First-principles data

YbNi4As2 in P42/mnm, (001) surface, 5.5 Å film / r²SCAN / theoretical band gap Eg 0.0 eV [expt.: bulk YbNi4As2 (P42/mnm): band gap 0 eV (a metal, no gap)]
PtAg15 in P-6m2, neutral Ag vacancy (site 1 of 5), 32-atom cell / v2-sregTM / mean density of states in a window of roughly ±0.4 eV centred on EF 0.297 states/eV per atom